orthorhombic NbO₂ (niobium dioxide) (space group Pbca, no. 61)
functional: PBEsol
average volume per atom: 10.6 Å³/atom
experiment: NbO2 (I41/a): volume = 11.72 Å³/atom (diffraction)

BaCuCrF6 (space group C2)
functional: MS2
maximum local spin moment: 2.714 μB

trigonal MoSiGe (space group P3₂12, no. 153)
functional: B1WC
computed bandgap: 0.68 eV

TiSnS2Se2 (space group Cm), -2.4% uniaxial strain along [010]
functional: r2SCAN+D3(BJ)
DOS within ~0.2 eV of EF: 0.178 states/eV per atom
total energy per atom referenced to zero strain: 3.756 meV atom⁻¹
tension-positive uniaxial stress: -2.310 GPa

orthorhombic CaLuSi₂ (space group Amm2, no. 38)
functional: MS-B86bl
computed bandgap: 0.00 eV

triclinic HgGa₂O₂Se₂ (space group P1, no. 1)
functional: r2SCAN
remark: doubtful
hole effective mass mh* harmonically averaged over directions: 1.189 m_0

antiperovskite tetracobalt nitride, (001) biaxial strain, ε∥ = +2.25%, ε⊥ = 0
functional: GAM
total magnetic moment per atom: 1.39 Bohr magnetons per atom

tetragonal Pt₇Co (space group I4/mmm, no. 139)
functional: PBEsol+DMFT
remark: not the ground state
maximum long-time d-shell magnetic moment in the paramagnetic phase: 1.895 μB
maximum equal-time d-shell moment: 2.013 μB